First-principles data

formula; symmetry; case; experimental value; theory; remark; result
In2PAs; P3m1; neutral P vacancy, 36-atom cell, from the pure elements; -; SevenNet-0+D3(BJ) (machine-learned potential); -; ΔE_f 1.55 eV
SnTi3; Pm-3m; Nb_Sn defect, 1 out of 8; -; r2SCAN-L; doubtful: it includes the strain energy of another functional's geometry; energy of substitution 1.03 eV
FeCo6Ga3; P21/m; (010) surface, 4.0 Å film; -; hybrid DFT (HSE06); doubtful: it includes the strain energy of another functional's geometry; E_surf 1.43 J/m^2
TiV3In2C2; P3m1; -; -; DFT-PBEsol; -; "unit-cell edge length a 3.005 Å; lattice parameter c 13.64 Å"
FeNi5; Cmmm; (010) surface, 5.2 Å film; -; HSEsol; doubtful; "electronic DOS in a window of about ±0.2 eV centered on the Fermi energy 0.290 states/eV per atom; spin polarization near the Fermi level -31.58 %"
cubic perovskite F3KV; -; Vac_V⁰ defect, simulation box of 40 atoms; -; vdW-DF-cx; not the ground state; "computed largest gap near E_F 0.507 eV; computed gap between the highest occupied and lowest unoccupied levels 0.000 eV"
Al2Ge2O7; P2_1/m; Sb_Ge defect (site 1 of 2), 1 out of 8; -; DFT-PBEsol; -; energy of substitution 2.56 eV
PdTeI; P42/mmc; Se substituting for Te, 1 in 8; -; WC; doubtful: it includes the strain energy of another functional's geometry; energy of substitution 0.10 eV
Mg3La4; P2/m; -; -; DFT-PBEsol; -; "unit-cell edge length a 6.086 Å; b-axis length 6.571 Å; lattice parameter c 6.087 Å"
AgBaMg2Zn; I4mm; (100) surface, 6.8-Å-thick slab; -; HISS; doubtful: it includes the strain energy of another functional's geometry; E_surf 0.64 J/m^2
HgMgSTe3Zn2; Pm; -; -; DFT (LDA); doubtful: it includes the strain energy of another functional's geometry; mixing enthalpy with respect to Pm MgZn3STe3 and Pm MgHg3STe3 -3.533 meV atom⁻¹
Sn6B3O9Br2Cl; R3; -; -; SevenNet-0 (machine-learned potential); -; volume per atom 19.8 Å³/atom
Ag2GeS3; Cmc2_1; -; a = 11.79, b = 7.075, c = 6.342 Å (powder XRD refinement, on the paper's own axes); DFT (r2SCAN); -; "unit-cell edge length a 11.82 Å; b-axis length 7.039 Å; lattice parameter c 6.450 Å"
Mg2NbIr; F-43m; (110) surface, 18.0 Å film; -; N12; -; workfunction 3.63 eV
Na3AgAl2B2S8; C2; -; -; DFT-PBEsol; doubtful: the cell and its end members may not have kept one structure; mixing enthalpy with respect to I-4 Ag2AlBS4 and I-4 Na2AlBS4 1.389 meV atom⁻¹
AuIn3Pd12; P4/mmm; V_Pd⁰ defect (site 5 of 5), pure-element reservoirs, 32-atom supercell; -; BEEF-vdW; doubtful: it includes the strain energy of another functional's geometry; ΔE_f 0.80 eV
Nb2NiSi2; C2/m; -; -; r2SCAN+rVV10; -; volume per atom 14.1 Å³/atom
Sc2Zn; I4/mmm; (100) surface, 8.1-Å-thick slab; -; PET-OMat-S (machine-learned potential); -; E_surf 1.21 J/m^2
Mg4Ni5Sn6; Cm; V_Mg⁰ defect (site 3 of 4), pure-element reservoirs, 45-atom supercell; -; DFT-PBEsol; -; ΔE_f 2.13 eV
SnAsTe3; R3m; sheet, 3 layers; -; DFT (LDA); -; electronic DOS in a window of about ±0.2 eV centered on the Fermi energy 0.481 states/eV per atom
LuO4Y; Cm; (010) surface, 3.6-Å-thick slab; -; hybrid DFT (HSE06); -; "average nearest-neighbour interatomic distance 1.872 Å; extent of the slab's atomic coordinates along the surface normal 1.994 Å; shortest interatomic distance d_min 1.454 Å"
Ag2Pd; I4/mmm; (001) surface, 5.9-Å-thick slab; -; r2SCAN+SOC; doubtful; workfunction 4.23 eV
Cl6Mg2Mn; C2/m; -; -; r2SCAN+rVV10; -; "unit-cell edge length a 13.24 Å; b-axis length 3.636 Å; lattice parameter c 8.580 Å; ρ 2.624 g/cm³; average nearest-neighbour interatomic distance 2.504 Å; ∠(a, c) of the conventional cell 104.3 deg"
Cu5PdY6; Cmmm; (010) surface, 21.8-Å-thick slab; -; HISS; -; workfunction 3.23 eV